First-principles data

Formula	Symmetry	Case	Functional	Remark	Result	observed
Pb2SbVO6	#38	-	DFT-PBEsol	-	calculated electronic band gap 0.0 eV	-
HfSnS4	#65	-	DFT-PBEsol	-	volume per atom 22 A^3/atom	-
Ta2O5	#65	-1% isotropic strain within the (001) plane	rev-vdW-DF2	-	volume per atom 13 A^3/atom	unstrained Ta2O5 (Pmmm): volume = 12.73 Å³/atom (diffraction)
SnW2O8	#65	-	DFT-PBE	-	DOS near EF (about ±0.4 eV) 0.144 states/eV per atom	-
CoNi3Si4	Pm	-	DFT-PBEsol	-	shortest Co–X distance (X in the first shell) 2.243 Å; distance from Co to its farthest first-shell neighbor 2.338 Å	-
NaInB2C2	#164	at p = 1.5 GPa	LAK	-	DOS near EF (about ±0.2 eV) 0.173 states/eV per atom	-
Li4AlGa3O8	#1	+2.4% isotropic strain within the (001) plane	DFT-PBEsol	-	volume per atom 11 A^3/atom	-
Pt3Hg3Sn2	#6	-	DFT-PBEsol	-	ΔHf -0.2 eV atom⁻¹	-
CuPt-ordered In0.5Ga0.5Sb	-	+2.4% isotropic strain within the (0001) plane	TPSS	-	volume per atom 34 A^3/atom	-
In4P2AsSb	#8	-	GFN1-xTB (tight binding)	without LO-TO splitting	highest phonon wavenumber at q = 0 (without LO–TO splitting) 328 cm⁻¹	-
Fe6Co5Ni	Pmmm	+0.8% uniaxial strain along [010]	DFT-PBE	-	volume per atom 12 A^3/atom	-
LaFe3B4O12	#155	+1.5% isotropic strain within the (0001) plane	DFT-HSE06	not the ground state	total magnetic moment per atom 0.8 μ_B/atom	-
MgSn2Zn5Te8	#156	-	DFT-PBE	-	me* 0.64 m_0	-
InGaAlP3	#186	-	PET-OMat-S (machine-learned potential)	-	lowest Γ-point phonon frequency excluding acoustic modes (imaginary reported as negative) 38.87 cm⁻¹	-
MgHgIn4S8	#216	+1.5% isotropic strain within the (110) plane	DFT-r2SCAN	-	calculated density 4.775 g cm⁻³; mean distance to the closest neighbouring atom 2.563 Å; shortest Mg–X distance (X in the first shell) 2.498 Å; distance from Mg to its farthest first-shell neighbor 2.525 Å; lattice strain Δd/d0 of the (110) planes -1.271 %	-
HgCl	I4/mmm	-	DFT (LDA)	-	elastic stiffness coefficient c13 27.33 GPa; elastic stiffness coefficient c33 85.27 GPa; elastic stiffness coefficient c44 11.40 GPa; ν_VRH 0.373	C13 = 15.64 GPa (Brillouin scattering), C33 = 80.4 GPa (calomel, single crystal, 293 K), C44 = 8.46 GPa (calomel, single crystal, 293 K), Poisson's ratio = 0.352 (tetragonal, 298 K, Hill average of single-crystal constants, pulse ultrasonic elastic constants)
NbMoCo	Ima2	-	PET-OMat-S (machine-learned potential)	-	lowest Γ-point phonon frequency excluding acoustic modes (imaginary reported as negative) 132.4 cm⁻¹	-
Na2ZrWS4	P-6m2	+1.5% biaxial strain in the (11-20) plane, other dimensions held	PET-OMAD-S (machine-learned potential)	-	strain-induced change in total energy 3.680 meV/atom; average in-plane stress (σxx + σyy)/2 (tensile > 0) 2.102 GPa	-
Ag2BC2	I4/mmm	-	DFT-PBEsol	-	DOS near EF (about ±0.2 eV) 0.347 states/eV per atom	-
TiVCN	#123	lattice parameters set to TiNbCN values	DFT-r2SCAN	-	lowest Γ-point phonon frequency excluding acoustic modes (imaginary reported as negative) 189.7 cm⁻¹	-
TiNb	#221	-	DFT-r2SCAN	-	ΔHf 0.1 eV atom⁻¹	-
K2TaSbO6	#123	uniaxial strain ∥ [110]: +2%	DFT-r2SCAN	-	volume per atom 13 A^3/atom	-
HfTiNb2N4	#10	+0.75% isotropic strain within the (001) plane	DFT (LDA)	-	DOS near EF (about ±0.2 eV) 0.398 states/eV per atom	-
GeTe	#186	-	DFT-r2SCAN	doubtful: it includes the strain energy of another functional's geometry	ΔHf 0.1 eV atom⁻¹	GeTe (R3m): formation enthalpy = -7.8 kcal/mol (298 K)